Crystal & Space group & Case & Theory & Remark & Result & measured \\
\hline
WMo₅ & C2/m & ε_biax = +2% in the (100) plane & DFT (r2SCAN) & - & volume 16.1 Å³ per atom & - \\
Sr2NbPbO6 & P4/mmm & - & DFT (LDA) & - & density of states within about 0.2 eV of the Fermi level 0.085 states/eV per atom & - \\
HfZr2CN2 & C2/c & - & PET-OMAD-S (machine-learned potential) & - & shear modulus (Hill average) 151.1 GPa; Young's modulus (Hill average) 373.4 GPa; highest zone-centre vibration of the computed cell 624.4 cm⁻¹; energy relative to the Imm2 order -1.050 meV/atom & - \\
LaGa₂ & P6/mmm & ε_biax = +0.5% in the (0001) plane & PET-OMat-S (machine-learned potential) & - & energy relative to the unstrained cell 0.514 meV/atom; mean in-plane stress, positive in tension 0.684 GPa & - \\
Sr₂HfSnO₆ & I4/m & ε_biax = -2% in the (001) plane & MACE-MPA-0 (machine-learned potential) & - & energy relative to the unstrained cell 9.902 meV/atom; mean in-plane stress, positive in tension -5.933 GPa & - \\
ordered Si₀.₅Ge₀.₂₅Sn₀.₂₅ & P3m1 & [11-20] axis strained by +1.6%, remaining dimensions unchanged & GFN1-xTB (tight binding) & - & energy relative to the unstrained cell 1.930 meV/atom; uniaxial stress, positive in tension 1.588 GPa & - \\
WCu & R-3m & -2.25% equibiaxial strain in (0001), other strain components zero & DFT (PBEsol) & - & density of states within about 0.2 eV of the Fermi level 0.562 states/eV per atom; mean Fermi velocity 6.313 10⁵ m/s; energy relative to the unstrained cell 31.05 meV/atom; mean in-plane stress, positive in tension -16.55 GPa & - \\
CsCl-type thallium bromide & - & cell parameters taken from TlI & DFT (LDA) & - & computed band gap 1.77 eV & unstrained TlBr (cubic, Pm-3m): band gap = 2.68 eV (298 K) \\
ordered In₀.₅Ga₁.₅O₃ & R3 & +1.2% axial strain in the [0001] direction & PET-OMAD-S (machine-learned potential) & - & energy relative to the unstrained cell 1.139 meV/atom; uniaxial stress, positive in tension 2.782 GPa & - \\
ordered Hg₀.₅Zn₀.₅Te & R3m & - & DFT (PBEsol) & - & formation energy -0.27 eV per atom & - \\
Zn₇SeTe₆ & R-3m & - & PET-OMAD-S (machine-learned potential) & - & formation energy -0.20 eV per atom & - \\
SrHfO3 & P4mm & - & AM05 & - & computed smallest direct gap 3.992 eV & SrHfO3 (Pnma): band gap = 6.1 eV (film, spectroscopic ellipsometry) \\
WS₃ (tungsten trisulfide) & P4/nmm & - & PET-OMat-S (machine-learned potential) & - & volume 32.5 Å³ per atom & - \\
MoCoAl₁₀ & R-3 & ε_biax = +2.4% in the (0001) plane & DFT (LDA) & - & volume 14.8 Å³ per atom & - \\
Cd₃Bi₂ & Pn-3m & - & LAK & doubtful & density of states within about 0.2 eV of the Fermi level 0.304 states/eV per atom & - \\
SnPtS₄ & - & freestanding sheet, under an in-plane biaxial strain of +1% & PW91 & - & electron affinity 4.97 eV & - \\
WMoSe₂Te₂ & P3m1 & - & hybrid DFT (HSE06) & doubtful: the k-points may have missed a band edge, or a crossing of bands & computed band gap 0.93 eV & - \\
BaSr₂TiCrO₈ & R3m & - & PET-OMAD-S (machine-learned potential) & - & volume 14.9 Å³ per atom & - \\
CrRuCoGa & P-43m & - & DFT (PBE) & - & largest spin moment on one atom 1.690 μB & - \\
Nb₃AlC₂ & P6₃/mmc & ε_biax = +2% in the (0001) plane & CHGNet 0.3.0 (machine-learned potential) & - & volume 13.9 Å³ per atom & - \\
hcp Hf & P63/mmc & - & RPBE & - & density of states within about 0.2 eV of the Fermi level 0.754 states/eV per atom; mean Fermi velocity 4.119 10⁵ m/s & - \\
Al₂Cu & P-3m1 & ε_biax = +1.2% in the (0001) plane & RPBE & - & density of states within about 0.2 eV of the Fermi level 0.238 states/eV per atom; mean Fermi velocity 10.22 10⁵ m/s & - \\
LaMn₂Si₂ & I4/mmm & ε_biax = -1.5% in the (001) plane & DFT (PBEsol) & - & strain normal to the (001) plane 1.678 % & - \\
NbWS₃Te & Pmm2 & +2.4% axial strain in the [001] direction & vdW-DF-cx & doubtful & density of states within about 0.4 eV of the Fermi level 0.446 states/eV per atom & - \\